{"formula": "monoclinic silver (Ag)", "sg": "#12", "xc": "rVV10", "near-Fermi-level density of states (DOS, window half-width ≈ 0.2 eV) [states/eV per atom]": 0.277, "mean Fermi velocity ⟨vF⟩ [10⁵ m/s]": 13.86}
{"formula": "orthorhombic In2GaAlSb4 (indium gallium aluminum antimonide)", "sg": "#42", "xc": "PET-OMat-S (machine-learned potential)", "Voigt–Reuss–Hill shear modulus [GPa]": 21.77, "VRH Young's modulus [GPa]": 55.37, "highest Γ-point phonon frequency of the simulation cell [cm-1]": 289.3, "total energy with respect to the Pm-ordered phase [meV/atom]": -0.712}
{"formula": "orthorhombic potassium trisulfide (K2S3)", "sg": "#36", "xc": "PBEsol+D3(BJ)", "computed Eg [eV]": 1.18}
{"formula": "SSb2Te2", "case": "2D sheet", "xc": "PBE0@PBE", "remark": "doubtful", "valence band maximum below the vacuum level [eV]": 6.20}
{"formula": "rhombohedral GeLi2O6Te", "sg": "#146", "case": "-1.5% (11-20) biaxial strain", "xc": "DFT-PBE", "lattice constant c [Å]": 13.04, "density ρ [g/cc]": 5.377, "mean nearest-neighbour (NN) spacing [Å]": 1.913, "smallest first-neighbour distance of germanium [Å]": 1.872, "first-shell Ge bond distance (max.) [Å]": 1.979, "perpendicular strain ε⊥ along the (11-20) normal [%]": 0.823, "experiment": "unstrained GeLi2O6Te (R3): a = 4.996, c = 14.335 Å (single crystal, 273 K, single-crystal X-ray diffraction)"}
{"formula": "monoclinic indium monoselenide", "xc": "DFT (LDA)", "remark": "doubtful: it includes the strain energy of another functional's geometry", "energy per atom referenced to the R3m structure [meV/atom]": 3.15}
{"formula": "orthorhombic nickel monosilicide (NiSi)", "sg": "#59", "case": "under uniaxial strain of +3.6% in the [010] direction", "xc": "DFT-PBE", "lattice parameter along the a axis [Å]": 2.936, "b [Å]": 3.390, "lattice constant c [Å]": 4.714, "density ρ [g/cc]": 6.143, "mean nearest-neighbour (NN) spacing [Å]": 2.356, "smallest first-neighbour distance of silicon [Å]": 2.356, "experiment": "NiSi (Pmmn): a = 3.021 Å (synchrotron powder XRD, on the paper's own axes); unstrained NiSi (B31 (MnP type), Pnma): density = 5.86 g/cm³"}
{"formula": "Pb2CrWTe6", "case": "sheet", "xc": "DFT (r2SCAN)", "remark": "doubtful", "near-Fermi-level density of states (DOS, window half-width ≈ 0.2 eV) [states/eV per atom]": 0.457, "spin polarization around the Fermi energy [%]": 22.49}
{"formula": "trigonal MgZnO2 (magnesium zinc oxide)", "sg": "#156", "xc": "HSEsol", "computed lowest direct bandgap [eV]": 3.410, "experiment": "MgZnO2 (alloy, P63mc): band gap = 4.5 eV (film)"}
{"formula": "γ-HMnO2", "sg": "P21/c", "case": "at 4 GPa", "xc": "WC", "largest local magnetic moment (spin contribution) [μ_B]": 3.395}
{"formula": "HfZrO4", "sg": "P-4m2", "case": "+2% uniaxial strain along [110]", "xc": "SevenNet-0 (machine-learned potential)", "volume per atom [A^3/atom]": 11.6}
{"formula": "hexagonal CFO3RbZn", "sg": "#187", "case": "lattice parameters set to KZnCO3F values", "xc": "HSE06@PBE", "computed Eg [eV]": 3.11}
{"formula": "tungsten disulfide (WS2)", "case": "2D sheet, +1.5% in-plane biaxial strain", "xc": "DFT-PBEsol", "lowest zone-center optical phonon frequency (negative if imaginary) [cm-1]": 291.1}
{"formula": "trigonal Cd2S3TeZn2", "sg": "#156", "xc": "MACE-MPA-0 (machine-learned potential)", "remark": "without LO-TO splitting", "highest phonon wavenumber at q = 0 (without LO–TO splitting) [cm-1]": 296}
{"formula": "orthorhombic Sr3ZrSn2O9 (strontium zirconium tin oxide)", "sg": "#65", "case": "-1% (010) biaxial strain", "xc": "DFT-PBEsol", "lattice parameter along the a axis [Å]": 5.712, "b [Å]": 17.44, "lattice constant c [Å]": 4.061, "density ρ [g/cc]": 6.040, "mean nearest-neighbour (NN) spacing [Å]": 2.188, "smallest first-neighbour distance of strontium [Å]": 2.820}
{"formula": "rhombohedral intermetallic IrCo", "sg": "#166", "case": "under uniaxial strain of +2.4% in the [0001] direction", "xc": "optB88-vdW", "computed Eg [eV]": 0.00}